Compound	Symmetry	System	Theory	Remark	Result	measured
orthorhombic Y₂Al	Pnma, No. 62	-	PBEsol	-	cell volume per atom 25.6 Å³/atom	-
cubic TiMoCoAl	F-43m, No. 216	Nb dopant on a Ti site, 25% Nb substitution	PBEsol	-	DOS within ~0.4 eV of EF 1.218 states/eV per atom; spin polarization near the Fermi level -2.69 %; largest atomic spin magnetic moment 1.360 Bohr magnetons	-
Hf4Zr4CN	C2/m	-	PET-OMAD-S (machine-learned potential)	-	G_Hill 50.31 GPa; Young's modulus (Voigt–Reuss–Hill average) 131.3 GPa; Γ-point frequency of the computational cell's topmost phonon branch 602.5 cm⁻¹; ΔH_mix relative to Hf₂Zr₂N (P-3m1) and Hf₂Zr₂C (P-3m1) -8.137 meV atom⁻¹; νH 0.305; aggregate compressional wave velocity VP 4.236 km s⁻¹	-
monoclinic Zr₆Al₂GaN₃	C2/m, No. 12	-	r2SCAN	-	D_calc 6.054 g/cc; mean nearest-neighbour (NN) spacing 2.441 Å; length of lattice vector a 5.616 Å; b 9.730 Å; unit-cell parameter c 7.400 Å; ∠(a, c) of the conventional cell 104.7 deg	-
tetragonal Cd₆SSe₂Te₃	P-4m2, No. 115	neutral Cd on the Te site (site 1 of 2), 24-atom supercell	r2SCAN	-	total spin magnetic moment of the cell 0.000 Bohr magnetons; largest atomic spin magnetic moment 0.000 Bohr magnetons	-
orthorhombic UNi₂Al₃	Cmmm, No. 65	neutral Ni on the U site, 36-atom supercell	PBEsol	-	mean radial displacement of the defect's first coordination shell (positive outward) -0.003 Å; greatest distance moved by any host atom 0.088 Å	-
triclinic Ga₄P₃Sb	P1, No. 1	Sn dopant on a Sb site, 1 of 4 replaced	r2SCAN	-	length of lattice vector a 3.910 Å; b 6.904 Å; unit-cell parameter c 6.944 Å; avg. dopant–NN distance (4 neighbors) 2.567 Å; relative change in volume per atom -0.166 %	-
monoclinic Nb₃WSeTe₇	Cm, No. 8	Sb dopant on a Se site, 1 of 4 replaced	r²SCAN+rVV10	doubtful: the cells may differ in a second way, such as a distortion that only some of them made, so their differences needn't come from the stated change	energy of substitution 1.32 eV	-
hexagonal TaCrAlC	P-6m2, No. 187	(11-20) slab, d_slab = 7.4 Å	PBEsol	doubtful	surface energy σ 2.90 J/m²	-
rhombohedral MgCd₃Zn₂O₆	R3, No. 146	neutral O vacancy (site 4 of 4), 24-atom supercell	r2SCAN	-	mean radial displacement of the defect's first coordination shell (positive outward) -0.186 Å; greatest distance moved by any host atom 0.288 Å	-
triclinic In₃AlAs₂Sb₂	P1, No. 1	neutral Sb vacancy (next to 1 Al and 3 In), relative to the pure elements, supercell of 32 atoms	r²SCAN+D4	-	energy of formation 2.56 eV	-
Sc3RuPt2	P4/mmm	neutral Ru-on-Pt antisite, 24-atom cell	HSE06	-	DOS within ~0.4 eV of EF 0.312 states/eV per atom	-
Sr2AgZn	Amm2	-	optB88-vdW	-	DOS within ~0.2 eV of EF 0.610 states/eV per atom; ⟨vF⟩ 4.562 10⁵ m/s	-
monoclinic Ti₄CuBi₂	C2/c, No. 15	neutral Bi vacancy, relative to the pure elements, supercell of 28 atoms	HSE06	doubtful: it includes the strain energy of another functional's geometry	energy of formation 3.24 eV	-
tetragonal Pt₅Pd	P4/mmm, No. 123	(110) slab, d_slab = 3.9 Å	r2SCAN	-	workfunction 5.65 eV	-
rhombohedral In₃Se₄	R-3m, No. 166	-	rVV10	-	DOS within ~0.4 eV of EF 0.211 states/eV per atom; G_Hill 18.04 GPa; Young's modulus (Voigt–Reuss–Hill average) 47.06 GPa; elastic stiffness coefficient c11 83.66 GPa; elastic stiffness coefficient c12 34.18 GPa; elastic stiffness coefficient c13 23.62 GPa	-
TaRh	Pmma	(100) surface, 20.4 Å film	PBEsol+SOC	-	workfunction 4.54 eV	-
CuGeO3	-	neutral Ge vacancy in a sheet, 30-atom cell	GAM	not the ground state; doubtful	electron affinity χ 6.68 eV	-
orthorhombic TaSe₂	Cmce, No. 64	2D form, 3-layer slab	HSE06+D3(BJ)	-	workfunction 5.60 eV	TaSe2 (P63/mmc): work function 5.5 eV (film, 4 layers, in-situ ultraviolet photoemission)
trigonal Fe₅Sn	P-3m1, No. 164	(10-10) slab, d_slab = 10.6 Å	r2SCAN	-	mean nearest-neighbour (NN) spacing 2.439 Å; separation of the film's two opposite outermost atomic planes 9.372 Å; minimum interatomic distance 2.303 Å	-
orthorhombic MgIrZn	Imma, No. 74	Au dopant on an Ir site, 25% Au substitution	HSE06	-	DOS within ~0.4 eV of EF 0.313 states/eV per atom	-
triclinic Ta₃Mo	P-1, No. 2	neutral Mo vacancy, Ta-rich limit, 32-atom supercell	PBEsol	-	energy of formation 3.53 eV	-
monoclinic Mn₃FeP₂	Pm, No. 6	Cu dopant on a Fe site, 1 of 4 replaced	PBEsol	doubtful: it relaxed to a cell whose proportions differ from the given one's by over 8%	energy of substitution 1.46 eV	-
Ta2WMoP4	P-6m2	(11-20) surface, 4.9 Å film	HSE06	-	workfunction 4.63 eV	-